With r2SCAN+D3, we obtain for Li2 Mo2 O11 Se2 (space group Pmn2_1) a unit cell dimension a of 8.246 Å, a b-axis lattice constant of 16.559 Å and a cell length c of 19.109 Å.
With LAK, we obtain for NaFeO2 (space group Pna21) a calculated energy band gap of 3.11 eV.
With optB88-vdW, we obtain for calcium hexaboride (space group Pm-3m) a unit cell dimension a of 4.136 Å. In the lab, it shows a = 4.151 Å.
Calculations on diiron arsenide (space group P4/nmm) with r2SCAN+rVV10 yield a bulk modulus B0 of 111 GPa. When it is measured, the bulk modulus is 168.6 GPa (high-pressure synchrotron X-ray diffraction).
With HSE06+D3, we obtain for B15 Na1 (space group Imma) a unit cell dimension a of 5.782 Å, a b-axis lattice constant of 10.173 Å and a cell length c of 8.318 Å. As measured, it has a = 5.847, b = 10.298, c = 8.415 Å (diffraction, on the paper's own axes).
Calculations on sodium chloride with PBE+D3 yield a calculated smallest valence-to-conduction band separation at the same k-point of 5.24 eV. In the lab, it shows a band gap of 8.5 eV (rock-salt, approximate).
With LAK, we obtain for rhombohedral antimony telluride (space group R-3m) a formation energy of -0.07 eV atom⁻¹. As measured, it has a formation enthalpy of -56.5 kJ/mol (rhombohedral, 298 K).
With DFT-PBEsol, we obtain for europium(II,III) sulfide (space group I-43d) a unit cell dimension a of 8.400 Å. In the lab, it shows a = 8.534 Å (Th3P4 type).
With optB86b-vdW, we obtain for Nd1 Pt2 (space group Fd-3m) a formation energy of -1.07 eV atom⁻¹. As measured, it has a formation enthalpy of -293.8 kJ/mol (powder, direct synthesis calorimetry).
Calculations on Ba5 O15 Ta4 (space group P-3m1) with DFT-HSE06 yield a formation energy of -3.12 eV atom⁻¹.
With HSEsol, we obtain for tetragonal CsO2 (space group I4/mmm) a formation energy of -0.87 eV atom⁻¹. In experiments on CsO2 (I4/mmm), the formation enthalpy is -295 kJ/mol, or -1.02 eV/atom (CaC2 type).
With vdW-DF2, we obtain for demicheleite-(Cl) (bismuth sulfochloride) (space group Pnma) a unit cell dimension a of 8.069 Å, a b-axis lattice constant of 4.146 Å and a cell length c of 10.480 Å. As measured, it has a = 7.75, b = 3.994, c = 9.976 Å (powder X-ray diffraction, on the paper's own axes).
Calculations on rock-salt LaS (space group Fm-3m) with DFT-HSE06 yield a shear modulus (isotropic average) of 41.8 GPa, an E (polycrystalline average) of 108 GPa, a Poisson's ratio of a randomly oriented polycrystal of 0.293, an elastic stiffness coefficient c11 of 206 GPa, an elastic stiffness coefficient c12 of 27.5 GPa and an elastic stiffness coefficient c13 of 27.5 GPa.
Calculations on dicobalt silicide (space group Pnma) with optB88-vdW yield a unit cell dimension a of 4.905 Å, a b-axis lattice constant of 3.708 Å and a cell length c of 7.037 Å. As measured, it has a = 4.918, b = 3.738, c = 7.109 Å (diffraction, on the paper's own axes).
Calculations on monoclinic GaTe (space group C2/m) with LAK yield a unit cell dimension a of 18.285 Å, a b-axis lattice constant of 4.183 Å, a cell length c of 10.956 Å and a ∠(a, c) of 106.08 deg. Measurements on GaTe (C2/m) find a = 17.404, b = 4.077, c = 10.456 Å (on the paper's own axes).
Calculations on H62 Mg48 O147 Si34 (space group Pm) with r2SCAN+D3 yield a formation energy of -2.48 eV atom⁻¹. Experiment gives it a formation enthalpy of -71425 kJ/mol, or -2.5439 eV/atom (antigorite, 298.15 K).
Calculations on B2 nickel monoaluminide with BEEF-vdW yield a unit cell dimension a of 2.901 Å. Experimentally, it has a = 2.88 Å (CsCl type, 298 K).
With DFT-HSE06, we obtain for Au1 Hf1 (space group P4/nmm) a unit cell dimension a of 3.441 Å and a cell length c of 6.503 Å. Experimentally, it has a = 3.46 Å (TiCu type (B11)).
Calculations on Fe2B2O5 (space group P-1) with vdW-DF-cx yield an atomic volume of 9.5 Å3/atom.
Calculations on rock salt uranium monoxide with r2SCAN+rVV10 yield a calculated energy band gap of 0.00 eV.
With DFT-r2SCAN, we obtain for tantalum tetrachloride (space group C2/m) a formation energy of -1.57 eV atom⁻¹. Experiment gives it a formation enthalpy of -705 kJ/mol (monoclinic, 298 K).
Calculations on Os2Si3 (space group Pbcn) with optB88-vdW yield an atomic volume of 14.4 Å3/atom. In experiments on it, the volume is 13.74 Å³/atom (diffraction).
Calculations on Ba4 Na1 O12 Sb3 (space group Im-3m) with DFT-r2SCAN (remark: of the electrons alone, at long wavelengths) yield an index of refraction of 1.99.
Calculations on cervantite (antimony tetroxide) with LAK yield an atomic volume of 13.5 Å3/atom. Experiment gives it a volume of 12.81 Å³/atom (diffraction).
With PBE+U, we obtain for wolframite nickel tungstate a unit cell dimension a of 4.685 Å, a b-axis lattice constant of 5.751 Å, a cell length c of 4.985 Å and a ∠(a, c) of 90.28 deg. As measured, NiWO4 (P2/c) has a = 4.599, b = 5.661, c = 4.907 Å (powder, on the paper's own axes).
Calculations on β-ruthenium tetraphosphide with RPBE yield an atomic volume of 16.0 Å3/atom. Experiment gives it a volume of 15.44 Å³/atom (diffraction).
With optB88-vdW, we obtain for titanium beryllide (space group I4/mmm) an elastic stiffness coefficient c33 of 297 GPa, an elastic stiffness coefficient c44 of 123 GPa and an elastic stiffness coefficient c66 of 115 GPa.
With B3LYP, we obtain for pyrite-type MnTe2 (space group Pa-3) a calculated energy band gap of 1.33 eV.
Calculations on platinum diselenide (space group P-3m1) with DFT-HSE06 (remark: it relaxed far from the starting structure; the highest polar mode's) yield a frequency of the q = 0 transverse optical mode of 243 cm⁻¹.
With PBEsol, harmonic, on the crystal relaxed again in that, we obtain for Cr2O3 (space group R-3c) a maximum Gamma-point phonon wavenumber with the LO-TO correction of 667 cm⁻¹.
Calculations on lead fluoride (space group Fm-3m) with DFT-HSE06 yield a frequency of the q = 0 transverse optical mode of 88.1 cm⁻¹. When it is measured, the zone-centre TO phonon is 102 cm⁻¹ (fluorite, infrared-active F1u mode).
Calculations on MnP-type NiSi (space group Pnma) with revPBE yield a unit cell dimension a of 5.204 Å, a b-axis lattice constant of 3.375 Å and a cell length c of 5.651 Å. In the lab, it shows a = 5.182, b = 3.334, c = 5.619 Å (powder X-ray diffraction, on the paper's own axes).